Simulation summary

With rVV10, we obtain for Ti3AlC2 MAX phase an isotropic shear modulus of 126 GPa, a polycrystalline Young's modulus E of 297 GPa, an orientation-averaged Poisson's ratio of 0.183, an elastic stiffness constant C11 of 346 GPa, an elastic stiffness constant C12 of 74.9 GPa and an elastic stiffness constant C13 of 69.0 GPa. As measured, Ti3AlC2 (P63/mmc) has a shear modulus of 124 GPa, a Young's modulus of 288 GPa (ceramic) and a Poisson's ratio of 0.2.
Calculations on rock-salt SrO with AM05 yield an isotropic shear modulus of 57.8 GPa, a polycrystalline Young's modulus E of 143 GPa, an orientation-averaged Poisson's ratio of 0.234, an elastic stiffness constant C11 of 173 GPa, an elastic stiffness constant C12 of 47.9 GPa and an elastic stiffness constant C13 of 47.9 GPa. In the lab, it shows a shear modulus of 60.7 GPa (240 K, Hill average of single-crystal elastic constants), a Young's modulus of 143 GPa (cubic, polycrystal, 293 K, isotropic average from single-crystal data), a Poisson's ratio of 0.235 (isotropic average of measured elastic constants), a C11 of 173 GPa (NaCl type, single crystal, 298 K, adiabatic) and a C12 of 45 GPa (ultrasonic pulse-echo).
Calculations on tetragonal CeCu2Si2 (space group I4/mmm) with AM05 yield an isotropic shear modulus of 81.6 GPa, a polycrystalline Young's modulus E of 202 GPa, an orientation-averaged Poisson's ratio of 0.239, an elastic stiffness constant C11 of 232 GPa, an elastic stiffness constant C12 of 58.7 GPa and an elastic stiffness constant C13 of 93.4 GPa.
With vdW-DF2, we obtain for tetrahedrite Cu12Sb4S13 an isotropic shear modulus of 15.6 GPa, a polycrystalline Young's modulus E of 42.1 GPa, an orientation-averaged Poisson's ratio of 0.349, an elastic stiffness constant C11 of 64.4 GPa, an elastic stiffness constant C12 of 37.8 GPa and an elastic stiffness constant C13 of 37.8 GPa. Measurements on Cu12Sb4S13 (I-43m) find a Young's modulus of 34 GPa (tetrahedrite, synthetic) and a Poisson's ratio of 0.34 (tetrahedrite, synthetic).
Calculations on pseudobrookite-type MgTi2O5 with LAK yield an isotropic shear modulus of 79.7 GPa, a polycrystalline Young's modulus E of 208 GPa, an orientation-averaged Poisson's ratio of 0.304, an elastic stiffness constant C11 of 328 GPa, an elastic stiffness constant C12 of 156 GPa and an elastic stiffness constant C13 of 113 GPa. Experiment gives it a Young's modulus of 250 GPa (298 K).
With PBE+D3, we obtain for cubic CeOs4P12 (space group Im-3) an isotropic shear modulus of 125 GPa, a polycrystalline Young's modulus E of 307 GPa, an orientation-averaged Poisson's ratio of 0.231, an elastic stiffness constant C11 of 363 GPa, an elastic stiffness constant C12 of 104 GPa and an elastic stiffness constant C13 of 104 GPa.
With B3LYP, we obtain for Zr2SnC MAX phase an isotropic shear modulus of 79.2 GPa, a polycrystalline Young's modulus E of 195 GPa, an orientation-averaged Poisson's ratio of 0.234, an elastic stiffness constant C11 of 227 GPa, an elastic stiffness constant C12 of 79.4 GPa and an elastic stiffness constant C13 of 66.3 GPa. As measured, it has a Young's modulus of 178 GPa.
Calculations on hexagonal WB4 (space group P6_3/mmc) with r²SCAN yield an isotropic shear modulus of 230 GPa, a polycrystalline Young's modulus E of 552 GPa, an orientation-averaged Poisson's ratio of 0.199, an elastic stiffness constant C11 of 581 GPa, an elastic stiffness constant C12 of 118 GPa and an elastic stiffness constant C13 of 101 GPa.
Calculations on orthorhombic CsPbBr3 (space group Pnma) with vdW-DF2 (remark: it relaxed far from the starting structure) yield an isotropic shear modulus of 5.93 GPa, a polycrystalline Young's modulus E of 15.9 GPa, an orientation-averaged Poisson's ratio of 0.343, an elastic stiffness constant C11 of 27.5 GPa, an elastic stiffness constant C12 of 12.4 GPa and an elastic stiffness constant C13 of 15.8 GPa. As measured, it has a Young's modulus of 15.8 GPa.
With r2SCANh, we obtain for cubic perovskite TlMnCl3 (space group Pm-3m) an isotropic shear modulus of 19.4 GPa, a polycrystalline Young's modulus E of 49.9 GPa, an orientation-averaged Poisson's ratio of 0.288, an elastic stiffness constant C11 of 68.4 GPa, an elastic stiffness constant C12 of 24.7 GPa and an elastic stiffness constant C13 of 24.7 GPa.
With PBE+D3, we obtain for CuAu-type NbIr an isotropic shear modulus of 118 GPa, a polycrystalline Young's modulus E of 311 GPa, an orientation-averaged Poisson's ratio of 0.315, an elastic stiffness constant C11 of 472 GPa, an elastic stiffness constant C12 of 141 GPa and an elastic stiffness constant C13 of 206 GPa. In the lab, it shows a Young's modulus of 268 GPa (L1_0).
With HSE, we obtain for HgIn2Te4 (space group I-42m) an isotropic shear modulus of 14.3 GPa, a polycrystalline Young's modulus E of 35.9 GPa, an orientation-averaged Poisson's ratio of 0.258, an elastic stiffness constant C11 of 38.0 GPa, an elastic stiffness constant C12 of 23.3 GPa and an elastic stiffness constant C13 of 16.5 GPa. In experiments on it, the C11 is 43.1 GPa (defect stannite, single crystal, ultrasonic pulse superposition), the C12 is 25.4 GPa (defect stannite, single crystal, 77 K or room temperature, ultrasonic pulse superposition) and the C13 is 21.8 GPa (defect stannite, single crystal, ultrasonic pulse superposition).
Calculations on hexagonal GaN with revPBE+D3 yield an isotropic shear modulus of 104 GPa, a polycrystalline Young's modulus E of 261 GPa, an orientation-averaged Poisson's ratio of 0.260, an elastic stiffness constant C11 of 332 GPa, an elastic stiffness constant C12 of 123 GPa and an elastic stiffness constant C13 of 87.5 GPa. Experimentally, it has a shear modulus of 120 GPa (isotropic average), a Young's modulus of 323 GPa (single crystal, 298 K), a Poisson's ratio of 0.183 (298 K), a C11 of 390 GPa (wurtzite), a C12 of 145 GPa (wurtzite) and a C13 of 106 GPa (single crystal, 300 K).
Calculations on monoclinic NiSO4·H2O (space group C2/c) with r2SCAN0 yield an isotropic shear modulus of 35.6 GPa, a polycrystalline Young's modulus E of 91.1 GPa, an orientation-averaged Poisson's ratio of 0.281, an elastic stiffness constant C11 of 169 GPa, an elastic stiffness constant C12 of 73.4 GPa and an elastic stiffness constant C13 of 40.8 GPa.
With BLYP, we obtain for fluorite CdF2 an isotropic shear modulus of 25.0 GPa, a polycrystalline Young's modulus E of 68.5 GPa, an orientation-averaged Poisson's ratio of 0.372, an elastic stiffness constant C11 of 158 GPa, an elastic stiffness constant C12 of 54.5 GPa and an elastic stiffness constant C13 of 54.5 GPa. Experiment gives it a shear modulus of 33 GPa, a Poisson's ratio of 0.358 (fluorite, 295 K, Hill average of single-crystal constants, ultrasonic pulse), a C11 of 184 GPa (cubic) and a C12 of 67 GPa (cubic).
Calculations on MgAl2O4 spinel (space group Fd-3m) with HSEsol yield an isotropic shear modulus of 108 GPa, a polycrystalline Young's modulus E of 275 GPa, an orientation-averaged Poisson's ratio of 0.280, an elastic stiffness constant C11 of 291 GPa, an elastic stiffness constant C12 of 167 GPa and an elastic stiffness constant C13 of 167 GPa. Measurements on MgAl2O4 (Fd-3m) find a shear modulus of 110 GPa (spinel, 298 K), a Young's modulus of 250 GPa (ceramic), a Poisson's ratio of 0.28 (300 K, isotropic aggregate average, from elastic constants), a C11 of 282.9 GPa (cubic, single crystal, 298 K) and a C12 of 155.4 GPa (spinel, 293 K).
With vdW-DF2, we obtain for θ-CuAl2 an isotropic shear modulus of 25.7 GPa, a polycrystalline Young's modulus E of 69.1 GPa, an orientation-averaged Poisson's ratio of 0.347, an elastic stiffness constant C11 of 135 GPa, an elastic stiffness constant C12 of 49.0 GPa and an elastic stiffness constant C13 of 41.0 GPa. In the lab, it shows a shear modulus of 41.4 GPa (4.2 K, ultrasonic pulse-echo), a Young's modulus of 103 GPa and a Poisson's ratio of 0.34.
Calculations on otavite (CdCO3) (space group R-3c) with r²SCAN yield an isotropic shear modulus of 35.9 GPa, a polycrystalline Young's modulus E of 96.9 GPa, an orientation-averaged Poisson's ratio of 0.348, an elastic stiffness constant C11 of 193 GPa, an elastic stiffness constant C12 of 100 GPa and an elastic stiffness constant C13 of 81.3 GPa.
With B3LYP, we obtain for orthorhombic BaZnF4 (space group Cmc2_1) an isotropic shear modulus of 24.4 GPa, a polycrystalline Young's modulus E of 64.4 GPa, an orientation-averaged Poisson's ratio of 0.319, an elastic stiffness constant C11 of 124 GPa, an elastic stiffness constant C12 of 41.7 GPa and an elastic stiffness constant C13 of 63.9 GPa.
With revPBE+D3, we obtain for scheelite HfGeO4 an isotropic shear modulus of 92.1 GPa, a polycrystalline Young's modulus E of 242 GPa, an orientation-averaged Poisson's ratio of 0.313, an elastic stiffness constant C11 of 405 GPa, an elastic stiffness constant C12 of 164 GPa and an elastic stiffness constant C13 of 128 GPa.
Calculations on cubic EuF2 with r2SCAN0 yield an isotropic shear modulus of 34.7 GPa, a polycrystalline Young's modulus E of 90.5 GPa, an orientation-averaged Poisson's ratio of 0.306, an elastic stiffness constant C11 of 128 GPa, an elastic stiffness constant C12 of 52.8 GPa and an elastic stiffness constant C13 of 52.8 GPa. When it is measured, the shear modulus is 30.81 GPa (fluorite, 300 K, Hill average, ultrasonic pulse), the Poisson's ratio is 0.294 (fluorite, 300 K, Hill average, ultrasonic pulse), the C11 is 121.6 GPa (fluorite, single crystal, 77 K, ultrasonic) and the C12 is 50.1 GPa (fluorite, single crystal, 77 K, ultrasonic).
With rVV10, we obtain for hexagonal MgB2 an isotropic shear modulus of 116 GPa, a polycrystalline Young's modulus E of 275 GPa, an orientation-averaged Poisson's ratio of 0.188, an elastic stiffness constant C11 of 422 GPa, an elastic stiffness constant C12 of 57.1 GPa and an elastic stiffness constant C13 of 33.9 GPa. As measured, MgB2 (P6/mmm) has a shear modulus of 115.6 GPa (polycrystal, 295 K, resonant ultrasound spectroscopy), a Young's modulus of 273.5 GPa (ceramic, resonant ultrasound spectroscopy) and a Poisson's ratio of 0.183 (ceramic, resonant ultrasound spectroscopy).
With r2SCAN0, we obtain for elpasolite Cs2AgBiBr6 an isotropic shear modulus of 9.52 GPa, a polycrystalline Young's modulus E of 25.3 GPa, an orientation-averaged Poisson's ratio of 0.327, an elastic stiffness constant C11 of 41.2 GPa, an elastic stiffness constant C12 of 16.0 GPa and an elastic stiffness constant C13 of 16.0 GPa. As measured, it has a Young's modulus of 22.6 GPa, a C11 of 40.2 GPa (single crystal, 293 K, Brillouin light scattering) and a C12 of 17.63 GPa (single crystal, inelastic X-ray scattering).
With r2SCAN0, we obtain for cubic Li2O (space group Fm-3m) an isotropic shear modulus of 80.3 GPa, a polycrystalline Young's modulus E of 187 GPa, an orientation-averaged Poisson's ratio of 0.165, an elastic stiffness constant C11 of 230 GPa, an elastic stiffness constant C12 of 24.7 GPa and an elastic stiffness constant C13 of 24.7 GPa. When it is measured, the Young's modulus is 140 GPa (ceramic), the C11 is 202 GPa (300 K, inelastic neutron scattering) and the C12 is 21.5 GPa (300 K, inelastic neutron scattering).